A15 Mo3Sn (Pm-3n), Ga substituting for Sn, 1 in 8 | OFR2 | density of electronic states g(E) within roughly 0.4 eV on either side of the Fermi level: 0.569 states/eV per atom
intermetallic CoPt₅ (Amm2), neutral oxygen at an interstitial site, 36-atom cell | r2SCAN meta-GGA | displacement d_max of the most displaced host atom: 0.500 angstrom
intermetallic K₄CdBi₂ (R-3m) | GGA-PBEsol | V/N: 46 Å³ per atom
intermetallic CrPd₃Au(001) surface (C2/c), 9.0 Å film | HSEsol (remark: not the ground state) | electron work function: 4.9 eV
WSe₂ (tungsten(IV) selenide) (P-6m2), molybdenum incorporated on the tungsten sublattice (site 1 of 3), 1 in 12 | MGGAC | computed widest band gap in the vicinity of the Fermi level: 1.101 eV | computed HOMO-LUMO energy gap ΔEHL: 1.101 eV [lab value: WSe2 (P-6m2): optical gap = 1.67 eV (film, 1 layer, photoluminescence)]
CuAg3Al4O8 (R-3m) | HSE06 hybrid DFT | computed Eg: 2.8 eV
In₃Ga₂P₄Sb(010) surface (Cm), 4.1 Å film | HSE06 hybrid DFT | ionization energy: 5.8 eV
intermetallic Sr₃LiAu₂Sn₃ (R32) | HSE06 hybrid DFT | density of electronic states g(E) within roughly 0.4 eV on either side of the Fermi level: 0.248 states/eV per atom
gold silver indium antimonide (Au₅Ag₂In₆Sb₂) (P1) | r2SCAN meta-GGA | a: 4.543 angstrom | lattice constant b: 6.628 angstrom | c-axis length: 12.41 angstrom
intermetallic MgCd₃Ta₄Cu₁₆ (P-43m) | GGA-PBEsol | E_form: 0.1 eV atom⁻¹
Zr₃GeO₈ (I-42m) | r2SCAN+rVV10 | computed widest band gap in the vicinity of the Fermi level: 4.593 eV | computed HOMO-LUMO energy gap ΔEHL: 4.593 eV
NiC₄N₂H₈O₄ (C2/m) | rVV10 (remark: doubtful) | electron band mass: 2.13 m₀